First-principles data

Q: What does vdW-DF3-opt1 give for CsNaSe [P6̄m2, No. 187]?
A: The volume is 35 A^3/atom.
Experimentally, CsNaSe (P4/nmm) has a volume of 33.56 Å³/atom (diffraction).

Task: estimate the WC result for LiGaSeS [I212121].
Answer: volume 22 A^3/atom